Simulation summary

According to DFT-r2SCAN, TiMnNiGa (F-43m, no. 216) has a V/N of 13 Å³ per atom.

At the DFT-r2SCAN level, CaLaGa4 (Immm) shows a V/N of 24 Å³ per atom.

According to DFT-r2SCAN, Rb3NaV2O7 (C2/m, no. 12) has a V/N of 17 Å³ per atom.

At the r2SCAN+rVV10 level, BiCdO2Br (P21/m) shows a V/N of 20 Å³ per atom.

At the r2SCAN+rVV10 level, Cs2HoYSe4 (P2/m, no. 10) shows a V/N of 32 Å³ per atom.

At the r2SCAN+rVV10 level, C16H16N2O2S (P-1, no. 2) shows a V/N of 9 Å³ per atom.

According to DFT-r2SCAN, CeBeH5 (Imm2, no. 44) has a V/N of 8 Å³ per atom.

At the DFT-r2SCAN level, Li2AgSn (Fm-3m, no. 225) shows a V/N of 17 Å³ per atom. Experiment gives it a volume of 17.68 Å³/atom (diffraction).

At the DFT-r2SCAN level, Ru2ZrSn (P4/mmm, no. 123) shows a V/N of 17 Å³ per atom.

At the DFT-r2SCAN level, Sc2TiAl3 (Imma, no. 74) shows a V/N of 18 Å³ per atom.

According to r2SCAN+rVV10, SrSb (P63/mmc, no. 194) has a V/N of 37 Å³ per atom.

According to DFT-r2SCAN, Ba2In2O5 (C2/m, no. 12) has a V/N of 17 Å³ per atom. In experiments on Ba2In2O5 (Ima2), the volume is 16.97 Å³/atom (diffraction).

According to DFT-r2SCAN, FeNi2B (Pnma, no. 62) has a V/N of 10 Å³ per atom.

According to DFT-r2SCAN, SrSiO3 (P212121, no. 19) has a V/N of 14 Å³ per atom. In the lab, SrSiO3 (C2/c) shows a volume of 14.87 Å³/atom (293 K, diffraction).

According to DFT-r2SCAN, Ni3Pd7 (C2/m) has a V/N of 14 Å³ per atom.

According to r2SCAN+rVV10, Ba2AgAuP2 (P-6m2, no. 187) has a V/N of 26 Å³ per atom.